First-principles data

With DFT (r2SCAN), we obtain for the lithium germanide Li₃Ge [P6₃/mmc] a volume of 17 Å³ per atom.
With DFT (r2SCAN), we obtain for the cesium hafnium fluoride CsHfF₅ [Cmm2] a volume of 17 Å³ per atom.
With DFT (PBEsol), we obtain for the cesium zinc nickel sulfide Cs₂ZnNi₃S₄ [C222] a volume of 20 Å³ per atom.
Calculations on Y4Se3S3 [R32] with DFT (r2SCAN) yield a volume of 27 Å³ per atom.
With r²SCAN+rVV10, we obtain for the strontium mercury arsenide Sr₂HgAs₂ [Cmc2₁] a volume of 28 Å³ per atom.
With r²SCAN+rVV10, we obtain for niobium dioxyfluoride [Pma2] a volume of 15 Å³ per atom.
Calculations on the titanium tantalum hydride TiTaH₄ [P3m1] with DFT (r2SCAN) yield a volume of 8 Å³ per atom.
With r²SCAN+rVV10, we obtain for HOF [P2₁2₁2₁] a volume of 9 Å³ per atom.
With DFT (r2SCAN), we obtain for NbSnHTe [R3m] a volume of 20 Å³ per atom.
Calculations on the magnesium ruthenium hydride Mg₂RuH₆ [R3̄] with r²SCAN+rVV10 yield a volume of 8 Å³ per atom.
Calculations on ordered Na₀.₅Li₀.₅BF₄ [P4̄] with r²SCAN+rVV10 yield a volume of 15 Å³ per atom.
With DFT (r2SCAN), we obtain for LuSBr [Pmmn] a volume of 29 Å³ per atom.
With DFT (r2SCAN), we obtain for the Pr-Mg-Pd-Zn compound PrMgPdZn₃ [Amm2] a volume of 19 Å³ per atom.
With r²SCAN+rVV10, we obtain for silver gallium telluride [I4̄2d] a volume of 30 Å³ per atom. Experimentally, it has a volume of 29.51 Å³/atom (diffraction).
Calculations on the Zr-Pd compound ZrPd₂ [I4/mmm] with DFT (r2SCAN) yield a volume of 17 Å³ per atom.
Calculations on the indium titanium oxide InTiO₃ [P3̄1m] with DFT (r2SCAN) yield a volume of 16 Å³ per atom.
With DFT (r2SCAN), we obtain for Cs8Hf4AsF21 [P3m1] a volume of 21 Å³ per atom.
With DFT (r2SCAN), we obtain for the lanthanum manganese palladium oxide La₂MnPdO₆ [R3̄] a volume of 12 Å³ per atom.
Calculations on the silver barium lutetium selenide AgBaLuSe₃ [Cmcm] with r²SCAN+rVV10 yield a volume of 26 Å³ per atom.
With r²SCAN+rVV10, we obtain for the K-Hf-Bi compound KHf₃Bi₅ [P6/mmm] (spin-restricted) a volume of 32 Å³ per atom.
With r²SCAN+rVV10, we obtain for ordered KBr₀.₅Cl₂.₅ [R3̄m] a volume of 27 Å³ per atom.
With r²SCAN+rVV10, we obtain for ThC2 [C2/c] a volume of 15 Å³ per atom.
Calculations on the potassium scandium oxide KScO₂ [R3̄m] with hybrid DFT (HSE06) yield a volume of 14 Å³ per atom.
With r²SCAN+D4, we obtain for WO2(SO4) [Pc] a volume of 15 Å³ per atom.
Calculations on anti-K2NiF4-type Ba₄As₂O with DFT (r2SCAN) yield a volume of 33 Å³ per atom.
With r²SCAN+U, we obtain for the barium samarium nickel oxide BaSm₂NiO₅ [Immm] a volume of 14 Å³ per atom. When it is measured, the volume is 14.36 Å³/atom (diffraction).
With DFT (r2SCAN), we obtain for NiSbAs [Cc] a volume of 20 Å³ per atom.
Calculations on Li3BaCu2Si2 [R-3m] with r²SCAN+rVV10 yield a volume of 19 Å³ per atom.
Calculations on Pb3Sb2Te6 [P2/m] with r²SCAN+rVV10 yield a volume of 36 Å³ per atom.
With r²SCAN+rVV10, we obtain for the radium molybdenum telluride RaMo₃Te₃ [P6₃/m] a volume of 27 Å³ per atom.
With optB86b-vdW, we obtain for Al₂MgAs₂S₄ [P3̄m1] a volume of 22 Å³ per atom.
Calculations on SrTl₂Sb₂Se₅ [R3m] with DFT (r2SCAN) yield a volume of 30 Å³ per atom.